First-principles data

monoclinic ZrO2 [P21/c], Sr substituting for Zr, 1 in 8
functional: HSE06
computed largest eigenvalue gap in the neighborhood of the Fermi level: 3.599 eV
computed electronic gap between occupied and empty levels: 1.253 eV
net spin magnetic moment per cell: 2 Bohr magnetons
largest local magnetic moment (spin contribution): 0.583 Bohr magnetons
expt.: undoped ZrO2 (P21/c): band gap 5.5 eV

BeMgSi<sub>2</sub>As<sub>4</sub> [No. 82]
functional: HSE06
computed largest eigenvalue gap in the neighborhood of the Fermi level: 1.817 eV
computed electronic gap between occupied and empty levels: 1.817 eV

TaBiBa<sub>2</sub>O<sub>6</sub> [No. 12]
functional: B3LYP
computed largest eigenvalue gap in the neighborhood of the Fermi level: 4.058 eV
computed electronic gap between occupied and empty levels: 4.058 eV
expt.: TaBiBa2O6 (R-3): band gap 3.2 eV (film, 40 nm, optical absorption)

MgY2HfO6 [R3], neutral Y vacancy (site 2 of 2), 40-atom cell
functional: HSE06
computed largest eigenvalue gap in the neighborhood of the Fermi level: 4.153 eV
computed electronic gap between occupied and empty levels: 1.774 eV
net spin magnetic moment per cell: 3 Bohr magnetons
largest local magnetic moment (spin contribution): 0.726 Bohr magnetons

Zn<sub>3</sub>Cd<sub>4</sub>S<sub>6</sub>Se [No. 160]
functional: r²SCAN+D4
computed largest eigenvalue gap in the neighborhood of the Fermi level: 1.197 eV
computed electronic gap between occupied and empty levels: 1.197 eV

RbK₂H₂F [#139], neutral antisite rubidium on the potassium sublattice, 30 atoms/cell
functional: HSE06
computed largest eigenvalue gap in the neighborhood of the Fermi level: 4.842 eV
computed electronic gap between occupied and empty levels: 4.842 eV

AlN [No. 216], Li incorporated on the Al sublattice (Li<sub>Al</sub>), sublattice concentration 1/27
functional: SCAN0
computed largest eigenvalue gap in the neighborhood of the Fermi level: 3.162 eV
computed electronic gap between occupied and empty levels: 0.000 eV
net spin magnetic moment per cell: 2 Bohr magnetons
largest local magnetic moment (spin contribution): 0.328 Bohr magnetons
expt.: undoped AlN (zincblende, F-43m): band gap 5.34 eV

cubic TaKO<sub>3</sub>
functional: evGW@r²SCAN
computed largest eigenvalue gap in the neighborhood of the Fermi level: 4.075 eV
computed electronic gap between occupied and empty levels: 4.075 eV
expt.: band gap 3.62 eV (cubic perovskite, 286 K, second of two analyses of same data, Faraday effect)

Al<sub>3</sub>In<sub>4</sub>P<sub>3</sub>As<sub>4</sub> [No. 8]
functional: GAM
computed largest eigenvalue gap in the neighborhood of the Fermi level: 0.730 eV
computed electronic gap between occupied and empty levels: 0.730 eV

ordered BeSnP<sub>0.5</sub>As<sub>1.5</sub> [No. 5], S incorporated on the P sublattice (S<sub>P</sub>), sublattice concentration 1/6
functional: r²SCAN+D3(BJ)
computed largest eigenvalue gap in the neighborhood of the Fermi level: 0.910 eV
computed electronic gap between occupied and empty levels: 0.000 eV

SrB2C2 [I4/mcm], Ge substituting for B, 1 in 16
functional: PBEsol
computed largest eigenvalue gap in the neighborhood of the Fermi level: 0.306 eV
computed electronic gap between occupied and empty levels: 0.000 eV

AlAgSSe [No. 24]
functional: evGW0@PBEsol
computed largest eigenvalue gap in the neighborhood of the Fermi level: 2.433 eV
computed electronic gap between occupied and empty levels: 2.433 eV

Al<sub>2</sub>MgO<sub>4</sub> [No. 63], Nb incorporated on the Mg sublattice (Nb<sub>Mg</sub>), sublattice concentration 1/10
functional: evGW0@r²SCAN
computed largest eigenvalue gap in the neighborhood of the Fermi level: 4.888 eV
computed electronic gap between occupied and empty levels: 2.691 eV

altaite (PbTe), vanadium incorporated on the Pb sublattice, sublattice concentration 1/16
functional: r2SCAN
computed largest eigenvalue gap in the neighborhood of the Fermi level: 0.754 eV
computed electronic gap between occupied and empty levels: 0.754 eV
expt.: undoped PbTe (Fm-3m): band gap 0.31 eV (direct)

SrAs [No. 187], neutral Sr-site vacancy (V<sub>Sr</sub>) (site 2 of 2), supercell size: 32 atoms
functional: HSE06
computed largest eigenvalue gap in the neighborhood of the Fermi level: 0.560 eV
computed electronic gap between occupied and empty levels: 0.000 eV

Ba2BiSbO6 [C2/m], Hf substituting for Bi, 1 in 4
functional: HSE06
computed largest eigenvalue gap in the neighborhood of the Fermi level: 2.664 eV
computed electronic gap between occupied and empty levels: 0.000 eV

PbHfSr<sub>2</sub>O<sub>6</sub> [No. 14], Cl incorporated on the O sublattice (Cl<sub>O</sub>) (site 2 of 3), sublattice concentration 1/24
functional: r²SCAN+rVV10
computed largest eigenvalue gap in the neighborhood of the Fermi level: 1.763 eV
computed electronic gap between occupied and empty levels: 0.000 eV

ordered W<sub>0.75</sub>Mo<sub>0.25</sub>S<sub>0.75</sub>Te<sub>1.25</sub> [No. 1], neutral S-site vacancy (V<sub>S</sub>) (site 1 of 3), supercell size: 24 atoms
functional: HSE06
computed largest eigenvalue gap in the neighborhood of the Fermi level: 0.622 eV
computed electronic gap between occupied and empty levels: 0.622 eV

H<sub>6</sub>CoN<sub>2</sub>Cl<sub>2</sub> [No. 74], neutral N-on-Cl antisite defect (N<sub>Cl</sub>), supercell size: 44 atoms
functional: MS-PBEl
remark: doubtful
computed largest eigenvalue gap in the neighborhood of the Fermi level: 0.559 eV

zinc-blende MgSe [No. 216], Hf incorporated on the Mg sublattice (Hf<sub>Mg</sub>), sublattice concentration 1/27
functional: PBEsol
remark: doubtful: the moment doesn't fit the electron count, so bands are partly filled on this k-mesh
computed largest eigenvalue gap in the neighborhood of the Fermi level: 2.482 eV
computed electronic gap between occupied and empty levels: 0.000 eV
expt.: undoped MgSe (zinc blende, F-43m): band gap 4.05 eV (300 K)

ZrGe<sub>2</sub>N<sub>4</sub> [No. 9]
functional: HSE06
computed largest eigenvalue gap in the neighborhood of the Fermi level: 2.703 eV
computed electronic gap between occupied and empty levels: 2.703 eV

SrGaAlS4 [P4/nbm], Sn substituting for Al, 1 in 4
functional: HSE06
computed largest eigenvalue gap in the neighborhood of the Fermi level: 2.449 eV
computed electronic gap between occupied and empty levels: 0.925 eV
net spin magnetic moment per cell: 1 Bohr magnetons
largest local magnetic moment (spin contribution): 0.213 Bohr magnetons

AgMgCsS<sub>2</sub> [No. 67], neutral S-on-Ag antisite defect (S<sub>Ag</sub>), supercell size: 30 atoms
functional: HISS
computed largest eigenvalue gap in the neighborhood of the Fermi level: 2.364 eV
computed electronic gap between occupied and empty levels: 1.370 eV
net spin magnetic moment per cell: 1 Bohr magnetons
largest local magnetic moment (spin contribution): 0.374 Bohr magnetons

CuNa<sub>5</sub>O<sub>2</sub>Te [No. 123]
functional: HSE06
computed largest eigenvalue gap in the neighborhood of the Fermi level: 2.725 eV
computed electronic gap between occupied and empty levels: 2.725 eV

RhK<sub>2</sub>CsO<sub>2</sub> [No. 139], neutral K-site vacancy (V<sub>K</sub>), supercell size: 30 atoms
functional: r2SCAN
computed largest eigenvalue gap in the neighborhood of the Fermi level: 1.497 eV
computed electronic gap between occupied and empty levels: 0.000 eV

ordered MgS<sub>0.25</sub>Te<sub>0.75</sub> [No. 25]
functional: LDA
computed largest eigenvalue gap in the neighborhood of the Fermi level: 1.850 eV
computed electronic gap between occupied and empty levels: 1.850 eV

MgPb7Se8 [C2/m], Sb substituting for Se (site 4 of 4), 6.25% Sb
functional: optB88-vdW
computed largest eigenvalue gap in the neighborhood of the Fermi level: 0.388 eV
computed electronic gap between occupied and empty levels: 0.000 eV

In2Ga3AlSb6 [Pm]
functional: HSE06
computed largest eigenvalue gap in the neighborhood of the Fermi level: 0.550 eV
computed electronic gap between occupied and empty levels: 0.550 eV

anorpiment (As<sub>2</sub>S<sub>3</sub>), Sb incorporated on the As sublattice (Sb<sub>As</sub>) (site 1 of 4), sublattice concentration 1/16
functional: mTASK
computed largest eigenvalue gap in the neighborhood of the Fermi level: 2.870 eV
computed electronic gap between occupied and empty levels: 2.870 eV
expt.: undoped As2S3 (amorphous): optical gap 2.35 eV

Nb<sub>2</sub>SrBa<sub>3</sub>O<sub>9</sub> [No. 164]
functional: evGW@r²SCAN
computed largest eigenvalue gap in the neighborhood of the Fermi level: 5.272 eV
computed electronic gap between occupied and empty levels: 5.272 eV

Al<sub>3</sub>In<sub>2</sub>BAs<sub>6</sub> [No. 8]
functional: HSE06
computed largest eigenvalue gap in the neighborhood of the Fermi level: 1.083 eV
computed electronic gap between occupied and empty levels: 1.083 eV

ordered CuIn<sub>0.5</sub>Ga<sub>0.5</sub>Te<sub>2</sub> [No. 121], Cd incorporated on the In sublattice (Cd<sub>In</sub>), sublattice concentration 1/4
functional: SOGGA11
computed largest eigenvalue gap in the neighborhood of the Fermi level: 0.261 eV
computed electronic gap between occupied and empty levels: 0.000 eV
expt.: CuIn0.5Ga0.5Te2 (alloy, I-42d): band gap 1.27 eV (film, optical absorption)